At the DFT-HSE06 level, wurtzite-type Al0.75Sc0.25N substituted with beryllium on 12.5% of the cation sites and compensating nitrogen vacancies on 4.17% of the nitrogen sites (fully relaxed Al30Sc12Be6N46 supercell, one special quasi-random structure) (remark: not checked against measurements) shows a cell parameter a of 3.203 Å and a lattice parameter c of 4.969 Å.
At the r2SCAN+rVV10 level, lutetium-doped Al0.75Sc0.25N, rocksalt phase, doping level 4.17% of cation sites (fully relaxed Al34Sc12Lu2N48 supercell, one special quasi-random structure) (remark: not checked against measurements) shows a cell parameter a of 4.207 Å.
At the r2SCAN+rVV10 level, O-deficient perovskite SrTiO3 with 1 O-site vacancy and 2 O-site N per 4 f.u. (lowest-energy config. found, stress = 0, SG P1, pseudocubic a ≤ b ≤ c) (remark: not checked against measurements) shows a lattice parameter along the a axis of 3.902 Å, a length of lattice vector b of 3.920 Å, a c of 3.966 Å, a cell volume per formula unit of 60.66 Å3, an average cation–anion–cation bond angle between linked octahedra of 167.2 deg and a maximum deviation of the cell angles from 90° of 0.3 deg.
At the DFT (LDA) level, wurtzite-type AlN with indium substituted on 8.33% and lutetium on 8.33% of the cation sites (fully relaxed Al40In4Lu4N48 supercell, one special quasi-random structure) (remark: not checked against measurements) shows a cell parameter a of 3.170 Å and a lattice parameter c of 5.044 Å.
According to DFT-r2SCAN, InAg2Mg (Fm-3m, #225) (remark: the lattice has imaginary phonons at 295 K in one or more functionals) has a unit-cell edge length a of 6.692 Å.
At the DFT (LDA) level, a perovskite SrTiO3/BaTiO3 (001) superlattice (2 and 2 cation planes in turn, stress-free, space group Cm, pseudocubic axes a ≤ b) (remark: not checked against measurements; its symmetry isn't settled) shows a lattice parameter along the a axis of 3.902 Å, a length of lattice vector b of 3.902 Å, a c of 3.903 Å, a cell volume per formula unit of 59.41 Å3 and an average cation–anion–cation bond angle between linked octahedra of 175.6 deg.
At the DFT-r2SCAN level, SnNiSc (Pnma, #62) (c > a > b) shows a unit-cell edge length a of 6.672 Å, a length of lattice vector b of 4.348 Å and a c of 7.442 Å. Experiment gives it a = 6.637 Å (X-ray diffraction, on the paper's own axes).
At the DFT-r2SCAN level, PdCoP (P4/nmm, #129) shows a unit-cell edge length a of 3.585 Å and a c of 5.798 Å.
According to DFT-r2SCAN, barium-doped ZrO2 in the polar Pca2_1 phase, Ba on 6.25% of cation sites with compensating V_O on 3.12% of O sites (fully relaxed Zr30Ba2O62 supercell, one special quasi-random structure) (remark: not checked against measurements) has a cell parameter a of 5.331 Å, a unit-cell dimension along the b axis of 5.072 Å and a lattice parameter c of 5.160 Å.
According to DFT-r2SCAN, orthorhombic (oIII, Pca2_1) Hf0.75Zr0.25O2 with 1.56% of its oxygen sites left vacant without charge compensation (fully relaxed Hf24Zr8O63 supercell, one special quasi-random structure) (remark: not checked against measurements) has a cell parameter a of 5.255 Å, a unit-cell dimension along the b axis of 5.041 Å and a lattice parameter c of 5.061 Å.
At the DFT-HSE06 level, indium-doped ZrO2 in the polar Pca2_1 phase, In on 6.25% of cation sites with compensating V_O on 1.56% of O sites (fully relaxed Zr30In2O63 supercell, one special quasi-random structure) (remark: not checked against measurements) shows a cell parameter a of 5.268 Å, a unit-cell dimension along the b axis of 5.066 Å and a lattice parameter c of 5.099 Å.
According to DFT-PBEsol, B2 HgLu has a unit-cell edge length a of 3.590 Å. Measurements on HgLu (Pm-3m) find a = 3.607 Å (diffraction).